Computed values

When SiO2 (P3221) is measured, the volume is 12.57 Å³/atom (diffraction). Within PET-OMAD-S (machine-learned potential), quartz (SiO₂) in P3₂21, trigonal is found to have a volume of 12.9 Å³/atom.

trigonal ordered W₀.₅Mo₀.₅STe in P3m1, trigonal (+4.5% [11̄00]/[0001] shear strain) was studied in DFT-LDA, where its theoretical band gap equals 0.00 eV.

Experimentally, InN (wurtzite, P63mc) has a bulk modulus of 144 GPa (X-ray diffraction). cubic InN in F4̄3m, cubic was studied in DFT (PBE), where its bulk modulus equals 121 GPa.

orthorhombic NiAl₂ in Cmcm, orthorhombic was studied in DFT-LDA, where its density of states within about 0.2 eV of the Fermi level equals 0.431 states/eV per atom.

Within r2SCAN meta-GGA, cubic Sr₂ZrGeO₆ in Fm3̄m, cubic is found to have a volume of 12.5 Å³/atom.

WMoO6 in P21/m was studied in DFT (PBE), where its lattice constant a equals 6.710 Å, its lattice constant b equals 5.311 Å, its lattice constant c equals 6.710 Å, its density equals 5.394 g/cm³, its mean distance to the nearest neighbour equals 1.812 Å and its β of the conventional cell equals 104.6 °.

Ta2WCo9 in R3m (+1.5% uniaxial strain along [0001]) was studied in DFT (PBEsol), where its volume equals 11.5 Å³/atom.

Ga3AlIn2N6 in P31m (+3% uniaxial strain along [1-100]) was studied in PW91, where its hole mass (harmonic mean over directions) equals 0.376 m_e.

orthorhombic CsPbBr₃ was studied in DFT (PBE), where its theoretical smallest direct gap equals 2.951 eV.

Within PET-OMAD-S (machine-learned potential), trigonal Pb₂MgSeTe₂ in P3m1, trigonal (pressurized to 3 GPa) is found to have a shear modulus (Hill average) of 26.06 GPa, a Young's modulus (Hill average) of 68.14 GPa, an elastic constant C11 of 88.00 GPa, an elastic constant C12 of 35.36 GPa, an elastic constant C13 of 50.45 GPa and an elastic constant C33 of 83.72 GPa.

monoclinic Cd₆SSe₅ in C2/m, monoclinic was studied in PW91, where its volume equals 23.1 Å³/atom.

orthorhombic FeNiB₂ in Amm2, orthorhombic (biaxially strained by +0.5% in the (001) plane) was studied in DFT (PBEsol), where its net moment equals 0.23 μB/atom.

Within DFT (PBEsol), rhombohedral In₃Al₂NP₄ in R3m, rhombohedral is found to have a density of 4.204 g/cm³, a mean distance to the nearest neighbour of 2.309 Å, a lattice constant a of 3.912 Å, a lattice constant c of 47.94 Å and a mean distance from the In site to its 4 nearest neighbours of 2.451 Å.

tetragonal Ba₃Ti₂SnO₉ in P4/mmm, tetragonal ((100)-plane biaxial strain: +2.4%, cell clamped out of plane) was studied in DFT (PBE), where its energy relative to the unstrained cell equals 15.48 meV/atom and its mean in-plane stress, positive in tension equals 7.509 GPa.

hexagonal GeTiO₄ in P6₃mc, hexagonal was studied in r2SCAN meta-GGA, where its density equals 2.265 g/cm³, its mean distance to the nearest neighbour equals 1.743 Å, its lattice constant a equals 5.764 Å, its lattice constant c equals 9.400 Å and its mean distance from the Ti site to its 4 nearest neighbours equals 1.796 Å.

Within PET-OMat-S (machine-learned potential), orthorhombic In₂GaAsSb₂ in Pmn2₁, orthorhombic (uniaxial [100] strain of +1.2%) is found to have an energy relative to the unstrained cell of 0.855 meV/atom and a uniaxial stress, positive in tension of 0.708 GPa.

In experiments on unstrained PbS (Fm-3m), the highest zone-centre phonon is 65.04 cm⁻¹ (300 K, zone-centre TO phonon). Within PET-OMat-S (machine-learned potential), galena (PbS) in Fm3̄m, cubic (uniaxial [001] strain of +2.4%) (remark: without LO-TO splitting) is found to have a top optical phonon of 42 cm-1.

cubic CoAuCuIn in F4̄3m, cubic (biaxially strained by -1.2% in the (110) plane) was studied in DFT-LDA (remark: doubtful), where its net moment equals 0.09 μB/atom.

Within MACE-MPA-0 (machine-learned potential), orthorhombic LaTiAl₂O₆ in Imm2, orthorhombic is found to have a volume of 10.3 Å³/atom.

Within SevenNet-0 (machine-learned potential), monoclinic ordered HgS₀.₅Te₀.₅ in Cm, monoclinic is found to have a volume of 31.9 Å³/atom.

Within MACE-MPA-0 (machine-learned potential), cubic TiSiO₄ in F4̄3m, cubic is found to have a longitudinal speed of sound in a polycrystal of 8.712 km/s, a transverse speed of sound in a polycrystal of 3.796 km/s and an elastic Debye temperature of 463.6 K.

Ba2RuTaO6 in P4/mmm was studied in DFT (PBE), where its largest spin moment on one atom equals 0.789 μB.

Within DFT (PBE), orthorhombic NbAlB₄ in Pmmm, orthorhombic (biaxially strained by -1.2% in the (100) plane) is found to have a lattice constant a of 3.057 Å, a lattice constant b of 3.271 Å, a lattice constant c of 5.220 Å, a density of 5.190 g/cm³, a mean distance to the nearest neighbour of 1.947 Å and a shortest distance from B to its first shell of neighbours of 1.695 Å.

Within r2SCAN+D3(BJ), trigonal ZrTaSnSe₆ in P3m1, trigonal (uniaxial [112̄0] strain of +0.5%) is found to have a mean transverse strain of -0.101 %.

monoclinic FeCo₂Ni₃ in C2/m, monoclinic was studied in DFT (PBEsol), where its volume equals 10.5 Å³/atom.

antifluorite Mg₂Pb (pressurized to 4.5 GPa) was studied in r2SCAN+SOC, where its theoretical band gap equals 0.00 eV.

A freestanding sheet of WTe₂ (uniaxial strain εyy = +3%, y in-plane and ⊥ shortest lattice vector) was studied in DFT (PBEsol), where its density of states within about 0.2 eV of the Fermi level equals 0.231 states/eV per atom, its energy relative to the unstrained cell equals 10.29 meV/atom and its uniaxial stress, positive in tension equals 2.840 N/m.

tetragonal Ca₄BiI₅ in I4/mmm, tetragonal was studied in DFT-LDA, where its volume equals 38.6 Å³/atom.

CuAu-ordered GaAlAs2 in P-4m2 was studied in PET-OMat-S (machine-learned potential), where its shear modulus (Hill average) equals 39.47 GPa, its Young's modulus (Hill average) equals 97.99 GPa and its energy relative to the Pmc21 structure equals -5.00 meV/atom.

In experiments on GeS0.25Se0.75 (alloy, Pnma), the band gap is 1.27 eV (nanostructure, diffuse reflectance). Within HSE06@PBE, monoclinic ordered GeS₀.₂₅Se₀.₇₅ in Pm, monoclinic (uniaxial [010] strain of +1%) (remark: doubtful: the step to a band edge, which was taken from another method's bands, may not hold here) is found to have a theoretical band gap of 1.31 eV.

trigonal ordered Al₀.₅Ga₀.₅N in P3m1, trigonal was studied in DFT (PBEsol), where its static permittivity equals 9.4.

La2SSe2 in P-6m2 was studied in DFT-LDA, where its mean electron mass equals 0.88 m_e.